Computed values

| Formula | Space group | Case | Theory | Remark | Mean atomic volume [Å³/atom] | expt. |
|---|---|---|---|---|---|---|
| BaLaIr | P3m1, #156 | - | PET-MAD-S 1.6 (machine-learned potential) | - | 38.3 | - |
| Sr2MnO3 | Immm, #71 | -0.5% axial strain in the [010] direction | rigid-ion Morse (force field) | doubtful: it relaxed to a cell whose proportions differ from the given one's by over 8% | 15.6 | - |
| ZrTiPt | P4/nmm | - | r2SCAN-L | - | 18.1 | - |
| CsRbSrCaAs2 | Pmm2, #25 | - | rev-vdW-DF2 | - | 38.7 | - |
| Tl2SrPbBr6 | R3 | - | r²SCAN | - | 39.0 | - |
| Ta2TiCo9 | P-3m1, #164 | - | r2SCAN+SOC | - | 11.5 | - |
| GaAl2NP2 | Imm2, #44 | external pressure of 6 GPa | r²SCAN | - | 16.0 | - |
| Ca2NI | P63/mmc, #194 | external pressure of 0.5 GPa | CHGNet 0.3.0 (machine-learned potential) | - | 23.2 | - |
| MgCd3O4 | Pmmm, #47 | - | HSEsol | - | 11.9 | - |
| YPt2Si2 | I4/mmm | - | r²SCAN | - | 17.1 | - |
| Zn4SnTe5 | I4/mmm | - | GGA-PBEsol | - | 24.4 | - |
| MnCo2 | Fd-3m, #227 | - | r2SCAN+rVV10 | - | 12.1 | - |
| BiSb | R3m, #160 | - | MACE-MPA-0 (machine-learned potential) | - | 34.8 | - |
| SnGe4Se4Te | R3m, #160 | - | rVV10 | - | 26.4 | - |
| NbMoSi2C4 | P3m1 | at 4 GPa | r²SCAN | - | 11.8 | - |
| In3AlAs4 | P3m1 | +0.75% biaxial strain in the (0001) plane | r²SCAN | - | 27.3 | - |
| LaCo2Al | R-3m, #166 | - | r²SCAN | - | 19.8 | - |
| Nb2BC | Amm2, #38 | - | r²SCAN | - | 10.9 | - |
| In5As4Sb | I-4m2 | - | vdW-DF3-opt2 | - | 30.2 | - |
| Cd3HgS2Se2 | R3m, #160 | - | PET-OMat-S (machine-learned potential) | - | 28.2 | - |
| Mg2Cd3HgSe6 | P3m1, #156 | - | AM05 | - | 28.0 | - |
| La2Pt2Al | Immm, #71 | - | MS-B86bl | - | 22.8 | - |
| LuMoO4Br | P-1, #2 | -1.6% axial strain in the [001] direction | GGA-PBEsol | - | 16.8 | - |
| BaAg5 | P6/mmm, #191 | - | r²SCAN | - | 22.7 | volume = 21.94 Å³/atom (diffraction) |
| CuHg2GaTeS3 | P1, #1 | - | MACE-MPA-0 (machine-learned potential) | - | 25.1 | - |
| Nb5Hf | C2/m, #12 | -1% axial strain in the [100] direction | HSE12s+SOC | - | 18.6 | - |
| Cs3BS3 | P63/m | - | r2SCAN+D3(BJ) | - | 50.6 | Cs3BS3 (P21/c): volume = 33.02 Å³/atom (diffraction) |
| Cd6SSe5 | P3m1, #156 | - | GGA-PBEsol | - | 27.5 | - |
| Cr6PdPtN2 | Fm-3m | - | r²SCAN | - | 11.0 | - |
| rock-salt CdS | Fm-3m | -1% uniaxial strain along [111] | GGA-PBEsol | - | 19.7 | unstrained CdS (F-43m): volume = 24.81 Å³/atom (diffraction) |
| Hg4CdS3Se2 | I4mm | - | r2SCAN+SOC | - | 21.8 | - |
| 1T-NbS2 | P-3m1 | - | HSE06+D3(BJ) | - | 17.7 | - |